Simulation summary

[revTPSS] Fe3As (space group Pm-3m): volume = 12 A^3/atom
[DFT-PBEsol] C3HfTa2V (space group R3m), under biaxial strain of -2% in the (0001) plane: volume = 12 A^3/atom
[DFT-PBEsol] Ba3GeO (space group Pm-3m): volume = 30 A^3/atom
[MACE-MPA-0 (machine-learned potential)] BaO3Sn2 (space group C2/c), under 2 GPa: volume = 21 A^3/atom
[DFT-r2SCAN] La2O6PtZn (space group C2/m): volume = 13 A^3/atom
[PET-OMat-S (machine-learned potential)] C11b NbSi2: volume = 15 A^3/atom [experiment: NbSi2 (P6222): volume = 14.60 Å³/atom (diffraction)]
[SCAN+rVV10] beta-O2Pb (space group P42/mnm): volume = 14 A^3/atom [experiment: volume = 13.87 Å³/atom (diffraction)]
[HSE06+D3] B2F3I3 (space group P-6), under 1 GPa: volume = 27 A^3/atom
[TM] Ga2SbY (space group P4/mmm): volume = 21 A^3/atom
[r²SCAN+D3(BJ)] I3OP (space group Pmn21): volume = 38 A^3/atom
[DFT-HSE06] CaMgP4Sn2 (space group I-4): volume = 27 A^3/atom
[PET-OMat-S (machine-learned potential)] Cr5Mo2 (space group I4/mmm): volume = 13 A^3/atom
[MACE-MPA-0 (machine-learned potential)] AlCo2Ni (space group P4/mmm): volume = 11 A^3/atom
[DFT-PBEsol] C2TiZr2 (space group Immm): volume = 14 A^3/atom
[MACE-MPA-0 (machine-learned potential)] NiPtTi (space group Imma), under 4.5 GPa: volume = 14 A^3/atom
[DFT-HSE06] chalcopyrite P2SiZn (space group I-42d), under biaxial strain of -1.6% in the (001) plane: volume = 19 A^3/atom
[DFT-r2SCAN] AgGaTe2 (space group P3m1): volume = 27 A^3/atom [experiment: AgGaTe2 (I-42d): volume = 29.51 Å³/atom (diffraction)]
[rev-vdW-DF2] ZrSeTe (space group P1): volume = 28 A^3/atom
[DFT-r2SCAN] RuCo4NiGa2 (space group R-3m): volume = 12 A^3/atom
[PET-OMat-S (machine-learned potential)] MgPb5Se3Te3 (space group P3m1), under biaxial strain of -1.5% in the (11-20) plane: volume = 31 A^3/atom
[DFT (LDA)] AgCo (space group R-3m): volume = 13 A^3/atom
[DFT-HSE06] CdO2S2Sr2Zn (space group P3m1): volume = 20 A^3/atom
[DFT-r2SCAN] Au6CoMnNi (space group Cm): volume = 16 A^3/atom
[PET-OMat-S+D3(BJ) (machine-learned potential)] CsN2V (space group Fd-3m): volume = 18 A^3/atom
[DFT-r2SCAN] Pd3PtNi6 (space group Pm), Pm order with 54% unlike pairs: volume = 13 A^3/atom
[TM] AuCo4Ta (space group F-43m) (remark: doubtful): volume = 12 A^3/atom
[rVV10] C12H10CuN12 (space group P-1): volume = 11 A^3/atom [experiment: volume = 10.92 Å³/atom (293 K, diffraction)]
[DFT-HSE06] Cd4Mg3S2Se5 (space group R3m), under biaxial strain of -1.2% in the (11-20) plane: volume = 21 A^3/atom
[MACE-MPA-0 (machine-learned potential)] BaO8P2Si (space group C2/m): volume = 13 A^3/atom
[LAK] Pb5S2SeTe2 (space group I4mm), under biaxial strain of +2.4% in the (110) plane: volume = 35 A^3/atom
[MEAM (force field)] Ti7Ni (space group I4/mmm) (remark: doubtful: it relaxed to a cell whose proportions differ from the given one's by over 8%): volume = 17 A^3/atom
[MACE-MPA-0 (machine-learned potential)] GeHfO4 (space group Cmmm), under biaxial strain of -1.2% in the (100) plane: volume = 11 A^3/atom [experiment: unstrained GeHfO4 (I41/a): volume = 10.34 Å³/atom (diffraction)]